Cd4Zn2S5Te (space group Cm), neutral Te antisite on the Cd site (Te_Cd) (site 3 of 4), 24-atom cell | HSE06 | calculated widest band gap in the vicinity of the Fermi level: 1.174 eV | calculated energy gap between occupied and unoccupied states: 1.174 eV
Sr2CuS2O (space group Immm) | PBEsol+DMFT | max. long-lived d moment (PM state): 0.014 μB | largest instantaneous d-shell moment m_inst: 0.407 μB | quasiparticle mass enhancement 1/Z: 1.004
ordered In0.5Ga0.5P (space group P-4m2), Al incorporated on the Ga sublattice (Al_Ga) (site 3 of 3), 1 in 8 | HSE06 | calculated widest band gap in the vicinity of the Fermi level: 1.831 eV | calculated energy gap between occupied and unoccupied states: 1.831 eV [observed: In0.5Ga0.5P (phase not stated): band gap 1.83 eV (p-type layer in tandem cell)]
Sr4AuGa (space group P4/mmm) | PBEsol | lowest ω_opt(Γ) (< 0 if imaginary): 27.99 1/cm
CaHgBr2(11-20) surface (space group R-3m), 8.3 Å film | HSE06 | surface energy σ: 0.17 J/m²
Rb2GeCl4Br2 (space group I4/mmm), Se substituting for Cl, 1 in 16 | r²SCAN+rVV10 | energy of substitution: 2.57 eV
Sc2H2ClBr3 (space group P3m1), neutral Sc vacancy (V_Sc) (site 1 of 2), 32-atom cell | LDA | total spin magnetic moment of the cell: 1 μB | maximum atom-resolved spin moment: 0.263 μB
ordered Hg0.5Zn0.5S (space group Cm) | r²SCAN+SOC | electron effective mass m*: 0.11 m_0
ordered InP0.25As0.75(010) surface (space group Cm), 10.7 Å film | HSE06 | calculated direct gap Eg,dir: 1.391 eV
Sc2Co3Si (space group P63/mmc), (10-10) surface, 12.9 Å film | HSE06 | E_vac − EF: 3.66 eV
α-quartz silicon(IV) oxide, Sb incorporated on the Si sublattice (Sb_Si), 11.1% Sb | LDA | calculated widest band gap in the vicinity of the Fermi level: 3.471 eV | calculated energy gap between occupied and unoccupied states: 0.366 eV [observed: undoped SiO2 (P3121): band gap 8.6 eV (XPS valence edge plus core-level electron energy loss onset)]
ZrTi2VN4 (space group F222), neutral vanadium vacancy (Vac_V), 32-atom cell | HSE03 (remark: doubtful: the run may have ended in a false, metastable or unconverged electronic or spin state) | total spin magnetic moment of the cell: 2.639 μB
Ti3Cr2N5(001) surface (space group Immm), 21.9 Å film | r²SCAN | nearest-neighbor distance averaged over all atoms: 2.064 Å | slab thickness between the outermost nuclei: 20.74 Å | minimum interatomic distance: 1.982 Å
Fe4Al3B2 (space group P4/mmm), Si incorporated on the Al sublattice (Si_Al) (next to 2 Al, 4 B and 8 Fe), 1 in 12 | PBEsol | energy of substitution: -0.06 eV
RuCd2C6N6 (space group P-31m), P incorporated on the N sublattice (P_N), 1 in 18 | r²SCAN+D3(BJ)-ATM (remark: doubtful: the cell isn't fully relaxed) | energy of substitution: 2.70 eV
ReGa3(100) surface (space group P42/mnm), 6.5 Å film | BEEF-vdW | calculated band gap: 0.00 eV